Computed values

Experiment gives Sr2PbO4 (Pbam) an optical gap of 1.75 eV (roughly, at room temperature, by diffuse reflectance, on a powder). According to GW (G0W0 from PBEsol), strontium orthoplumbate (Pbam, #55) has a calculated band gap E$_{g}$ of 2.5 eV.